Simulation summary

Within r²SCAN+rVV10, Ni$_3$Ag$_3$Ga$_2$ in Pmmm, no. 47 is found to have a volume of 14 A^3/atom.

Within r2SCAN, CV2 in Pbcn is found to have a volume of 11 A^3/atom. Experiment gives it a volume of 10.99 Å³/atom (diffraction).